Simulation summary

formula  symmetry  method  result  experimental value
Eu3In2P4  Pnnm  DFT (LDA)  spin contribution to the Eu magnetic moment 6.68 μ_B  -
AgCs₂S₄V  Fddd, No. 70  r2SCAN+D3  a-axis length 5.814 Å; b-axis length 13.970 Å; lattice constant c 24.039 Å  a = 5.846, b = 13.943, c = 24.241 Å (on the paper's own axes)